Calculated properties

Q: What does SevenNet-l3i5 (machine-learned potential) give for BaPdZn<sub>2</sub>Si in I4mm (remark: without LO-TO splitting)?
A: The ω<sub>max</sub>(Γ) is 224 cm⁻¹.

Q: What does MACE-MPA-0 (machine-learned potential) give for MgScRuCu in F-43m (remark: without LO-TO splitting)?
A: The ω<sub>max</sub>(Γ) is 270 cm⁻¹.

Task: estimate the DFT (PBEsol) result for PbHgBe<sub>2</sub>Te<sub>4</sub> in P3m1 (remark: without LO-TO splitting).
Answer: ω<sub>max</sub>(Γ) 448 cm⁻¹

Q: What does r2SCAN meta-GGA give for LaPtSi<sub>3</sub> in I4mm (remark: without LO-TO splitting)?
A: The ω<sub>max</sub>(Γ) is 381 cm⁻¹.

Task: estimate the GFN1-xTB (tight binding) result for zinc-blende GaN in F-43m (remark: without LO-TO splitting).
Answer: ω<sub>max</sub>(Γ) 409 cm⁻¹
As measured, GaN (F-43m) has a highest zone-centre phonon of 552 cm⁻¹.

Q: What does HSE06 hybrid DFT give for Cu<sub>2</sub>ZrP<sub>2</sub> in P-3m1 (remark: without LO-TO splitting)?
A: The ω<sub>max</sub>(Γ) is 345 cm⁻¹.

Q: What does rev-vdW-DF2 give for BN in Fmm2 (-2% biaxial strain in the (010) plane) (remark: without LO-TO splitting)?
A: The ω<sub>max</sub>(Γ) is 1456 cm⁻¹.
Experiment gives unstrained BN (hexagonal, P63/mmc) a highest zone-centre phonon of 1370 cm⁻¹ (Lorentz oscillator parameters from literature infrared data).

Q: What does r2SCAN meta-GGA give for KLa2NbO6 in C2/m (remark: without LO-TO splitting)?
A: The ω<sub>max</sub>(Γ) is 794 cm⁻¹.

Task: estimate the CHGNet 0.3.0 (machine-learned potential) result for anti-NiAs-type NbN (remark: without LO-TO splitting).
Answer: ω<sub>max</sub>(Γ) 410 cm⁻¹

Q: What does PET-OMAD-S (machine-learned potential) give for TaTi<sub>2</sub>W<sub>2</sub>Mo in Amm2 (remark: without LO-TO splitting)?
A: The ω<sub>max</sub>(Γ) is 265 cm⁻¹.

Q: What does r2SCAN+rVV10 give for Ge2Te3 in R-3m (remark: without LO-TO splitting)?
A: The ω<sub>max</sub>(Γ) is 205 cm⁻¹.

Task: estimate the HSE06 hybrid DFT result for LaAs<sub>2</sub>O<sub>4</sub>Br in P4/mmm (remark: without LO-TO splitting).
Answer: ω<sub>max</sub>(Γ) 555 cm⁻¹

Task: estimate the PET-OMat-S (machine-learned potential) result for MgCdSnS<sub>3</sub> in P3m1 (remark: without LO-TO splitting).
Answer: ω<sub>max</sub>(Γ) 277 cm⁻¹

Q: What does PET-OMat-S (machine-learned potential) give for In5N2P2Sb in R3m (remark: without LO-TO splitting)?
A: The ω<sub>max</sub>(Γ) is 503 cm⁻¹.

Task: estimate the SevenNet-0+D3(BJ) (machine-learned potential) result for InGa4P3As2 in R3m (remark: without LO-TO splitting).
Answer: ω<sub>max</sub>(Γ) 357 cm⁻¹

Task: estimate the MACE-MPA-0 (machine-learned potential) result for Lu<sub>2</sub>AsBi in R-3m (on the lattice of La2AsBi) (remark: without LO-TO splitting).
Answer: ω<sub>max</sub>(Γ) 120 cm⁻¹

Task: estimate the r2SCAN meta-GGA result for HgSnAsSb in I2<sub>1</sub>2<sub>1</sub>2<sub>1</sub> (remark: without LO-TO splitting).
Answer: ω<sub>max</sub>(Γ) 203 cm⁻¹

Q: What does DFT (PBEsol) give for PbMgSSe in C2/m (remark: without LO-TO splitting)?
A: The ω<sub>max</sub>(Γ) is 313 cm⁻¹.

Q: What does r2SCAN meta-GGA give for Nb<sub>2</sub>ZnGa<sub>5</sub> in Cmmm (on the lattice of Hf2ZnGa5) (remark: without LO-TO splitting)?
A: The ω<sub>max</sub>(Γ) is 235 cm⁻¹.

Q: What does DFT (PBEsol) give for LiAgS in F-43m (remark: without LO-TO splitting)?
A: The ω<sub>max</sub>(Γ) is 275 cm⁻¹.

Q: What does SevenNet-0 (machine-learned potential) give for Co<sub>2</sub>Fe in C2/c (+2.4% uniaxial strain along [010]) (remark: without LO-TO splitting)?
A: The ω<sub>max</sub>(Γ) is 246 cm⁻¹.

Task: estimate the DFT (PBEsol) result for SrW<sub>2</sub>O<sub>6</sub> in C2/m (-1.5% biaxial strain in the (001) plane, other dimensions held) (remark: without LO-TO splitting).
Answer: ω<sub>max</sub>(Γ) 777 cm⁻¹

Q: What does r2SCAN meta-GGA give for hexagonal BaNiO3 in No. 186 (-1.5% strain applied along the [11-20] axis) (remark: doubtful; without LO-TO splitting)?
A: The ω<sub>max</sub>(Γ) is 650 cm⁻¹.

Q: What does Stillinger-Weber (force field) give for CdZn<sub>4</sub>Se<sub>2</sub>Te<sub>3</sub> in R3m (-2% uniaxial strain along [1-100]) (remark: without LO-TO splitting)?
A: The ω<sub>max</sub>(Γ) is 316 cm⁻¹.

Q: What does DFT (PBEsol) give for NaLaGeO<sub>4</sub> in P4/nmm (on the lattice of NaLaHfO4) (remark: without LO-TO splitting)?
A: The ω<sub>max</sub>(Γ) is 760 cm⁻¹.

Q: What does HSE06 hybrid DFT give for Ti<sub>6</sub>O in P-31m (-1% uniaxial strain along [11-20]) (remark: without LO-TO splitting)?
A: The ω<sub>max</sub>(Γ) is 517 cm⁻¹.

Q: What does r2SCAN meta-GGA give for LuInSe2 in R-3m (remark: without LO-TO splitting)?
A: The ω<sub>max</sub>(Γ) is 165 cm⁻¹.

Task: estimate the PET-MAD-S 1.6 (machine-learned potential) result for Hf<sub>2</sub>TiSnC<sub>4</sub> in P3m1 (remark: without LO-TO splitting).
Answer: ω<sub>max</sub>(Γ) 724 cm⁻¹

Q: What does DFT (PBEsol) give for KIrO2 in P63/mmc (remark: without LO-TO splitting)?
A: The ω<sub>max</sub>(Γ) is 527 cm⁻¹.

Q: What does r2SCAN meta-GGA give for MgZnHg<sub>2</sub>S<sub>4</sub> in I-42m (on the lattice of MgCdHg2S4) (remark: without LO-TO splitting)?
A: The ω<sub>max</sub>(Γ) is 293 cm⁻¹.

Q: What does r2SCAN meta-GGA give for CrAs<sub>2</sub> in P6<sub>3</sub>/mmc (remark: without LO-TO splitting)?
A: The ω<sub>max</sub>(Γ) is 398 cm⁻¹.

Task: estimate the DFT (PBEsol) result for MgPt<sub>2</sub>Zn in P4/mmm (remark: without LO-TO splitting).
Answer: ω<sub>max</sub>(Γ) 303 cm⁻¹